With DFT-r2SCAN, we obtain for rhombohedral RbO3Br [R3m, rhombohedral] a volume of 17.9 Å³ per atom.
With MACE-MPA-0 (machine-learned potential), we obtain for TiIr2Al [P4/mmm] (remark: without LO-TO splitting) a highest zone-center phonon frequency of 293 cm⁻¹.
Calculations on trigonal Al2NP [P3m1, trigonal] (shear strain of +6.75% between the [0001] and [1-100] directions) with DFT-r2SCAN yield an energy relative to the unstrained cell of 11.72 meV/atom and a shear stress of 3.611 GPa.
With DFT-r2SCAN, we obtain for a 2D form of GeSnS2Se2 (+2.4% uniaxial strain along the shortest lattice vector, other dimensions fixed) a hole mass (harmonic mean over directions) of 0.495 m_e, an energy relative to the unstrained cell of 4.743 meV/atom and a uniaxial stress, positive in tension of 1.669 N/m.
With RPBE, we obtain for tetragonal ZnO [P42/mnm, tetragonal] ([001] axis strained uniaxially by +1%) a calculated band gap of 1.11 eV. When unstrained ZnO (hexagonal) is measured, the band gap is 3.2 eV (300 K, direct).
Calculations on tetragonal BaAg2GeS4 [I-42m, tetragonal] with PET-OMat-S+D3(BJ) (machine-learned potential) yield a volume of 23.1 Å³ per atom. When it is measured, the volume is 23.36 Å³/atom (diffraction).
With MACE-MPA-0 (machine-learned potential), we obtain for orthorhombic YIn3N4 [Cmmm, orthorhombic] (-1.5% equibiaxial strain in (100)) an energy relative to the unstrained cell of 6.201 meV/atom and a mean in-plane stress, positive in tension of -5.047 GPa.
With DFT-PBE, we obtain for cubic W3Mo [Pm-3n, cubic] a volume of 16.1 Å³ per atom.
Calculations on trigonal Co3NiSiSn [P3m1, trigonal] with DFT-PBE yield a calculated band gap of 0.00 eV.
With DFT-PBE, we obtain for monoclinic Pb4C3Ge [Cm, monoclinic] a calculated band gap of 0.00 eV.
With PBE+U, we obtain for rhombohedral Sr3InCrO6 [R-3c, rhombohedral] a lattice constant a of 9.807 Å and a lattice constant c of 11.32 Å.
With rev-vdW-DF2, we obtain for fcc Cu a volume of 11.9 Å³ per atom. In the lab, it shows a volume of 11.49 Å³/atom (180 K, diffraction).
With DFT-r2SCAN, we obtain for a 2D form of Pd2SeTe a density of states within about 0.2 eV of the Fermi level of 0.960 states/eV per atom.
With DFT-PBE, we obtain for orthorhombic KCuZrS3 [Cmcm, orthorhombic] (+1% equibiaxial strain in (100)) (remark: doubtful) a hole mass (harmonic mean over directions) of 0.553 m_e.
Calculations on tetragonal Li2BaTa2O7 [I4/mmm, tetragonal] ([110] axis strained uniaxially by +0.75%) with DFT-PBEsol yield an energy relative to the unstrained cell of 0.485 meV/atom and a uniaxial stress, positive in tension of 1.850 GPa.
Calculations on orthorhombic CdZnO2 [Pmc21, orthorhombic] (+1.5% equibiaxial strain in (010)) with DFT-PBE (remark: doubtful: the gap is so narrow that the bands may be crossed or inverted) yield a calculated smallest direct gap of 0.064 eV.